First-principles data

Q: What does PBE+D3 give for CsF$_{2}$Rb (R$\bar{3}$m, no. 166)?
A: The atomic volume is 26.1 Å3/atom.

Task: estimate the PBE result for Mg$_{2}$PdZn (P4/mmm, no. 123) (ε_[001] = +0.5%, uniaxial).
Answer: atomic volume 17.0 Å3/atom

Task: estimate the PBE result for Ge$_{5}$Sn$_{3}$ (P3m1, no. 156) (at a pressure of 0.5 GPa).
Answer: atomic volume 28.1 Å3/atom

Task: estimate the non-SCC DFTB (tight binding) result for low cristobalite (O$_{2}$Si).
Answer: atomic volume 13.5 Å3/atom
Experiment gives O2Si (P41212) a volume of 14.11 Å³/atom (10 K, diffraction).

Q: What does PBE give for rhombohedral BaO$_{3}$Ti (R3m, no. 160) (ε$_{biax}$ = +1.6% in the (0001) plane)?
A: The atomic volume is 13.9 Å3/atom.
Experimentally, unstrained BaO3Ti (R3m) has a volume of 12.84 Å³/atom (diffraction).

Q: What does PET-MAD-S 1.6 (machine-learned potential) give for AlIn$_{2}$PSb$_{2}$ (C2/m, no. 12)?
A: The atomic volume is 25.9 Å3/atom.

Q: What does LDA give for B$_{6}$Y (Pm$\bar{3}$m, no. 221)?
A: The atomic volume is 9.4 Å3/atom.

Q: What does PBEsol give for GaAl2As3 (P3m1)?
A: The atomic volume is 23.0 Å3/atom.

Task: estimate the PBEsol+D3 result for AlAs$_{4}$Ga$_{3}$ (P3m1, no. 156).
Answer: atomic volume 22.6 Å3/atom

Task: estimate the SevenNet-0 (machine-learned potential) result for GeNiPd (P4/nmm, no. 129).
Answer: atomic volume 13.9 Å3/atom

Task: estimate the r2SCAN result for O$_{6}$Pb$_{2}$TiZr (Amm2, no. 38).
Answer: atomic volume 13.7 Å3/atom

Q: What does PBEsol give for Al$_{2}$F$_{9}$Ga (P4/mmm, no. 123)?
A: The atomic volume is 12.7 Å3/atom.

Q: What does PET-MAD-S 1.6 (machine-learned potential) give for Ag$_{2}$Cl$_{5}$Cs$_{3}$ (P4/mmm, no. 123)?
A: The atomic volume is 28.3 Å3/atom.

Task: estimate the PBE result for NiAs-type MgTe.
Answer: atomic volume 26.7 Å3/atom
Measurements on MgTe (P63mc) find a volume of 33.00 Å³/atom (diffraction).

Task: estimate the r2SCAN result for Ge5Si3 (P3m1) (-2.4% uniaxial strain along [0001]).
Answer: atomic volume 21.4 Å3/atom

Q: What does PBE give for AlAsBiIn (Pmm2, no. 25)?
A: The atomic volume is 31.1 Å3/atom.

Q: What does LDA give for GaS$_{2}$Tl (P$\bar{6}$m2, no. 187)?
A: The atomic volume is 23.3 Å3/atom.

Task: estimate the PBEsol result for LaYV2O6 (P-3m1).
Answer: atomic volume 13.0 Å3/atom

Task: estimate the GFN1-xTB (tight binding) result for hexagonal InN (ε$_{biax}$ = -0.8% in the (0001) plane).
Answer: atomic volume 17.2 Å3/atom
As measured, unstrained InN (P63mc) has a volume of 15.39 Å³/atom (diffraction).

Task: estimate the PBE result for HfTiNbN3 (I4mm).
Answer: atomic volume 10.9 Å3/atom

Q: What does MACE-MPA-0 (machine-learned potential) give for MgHf2O5 (Cmcm) (at 5 GPa)?
A: The atomic volume is 13.1 Å3/atom.

Q: What does r2SCAN give for ordered In0.5Ga0.25Al0.25P (Cm) (-2% biaxial strain parallel to (001))?
A: The atomic volume is 22.4 Å3/atom.

Task: estimate the LDA result for α-quartz GeO$_{2}$ (P3$_{1}$21, no. 152).
Answer: atomic volume 12.9 Å3/atom
In the lab, GeO2 (P3121) shows a volume of 13.53 Å³/atom (diffraction).

Q: What does PBEsol give for O$_{6}$Pb$_{2}$SnZr (Amm2, no. 38) (ε$_{biax}$ = -2.25% in the (100) plane)?
A: The atomic volume is 13.7 Å3/atom.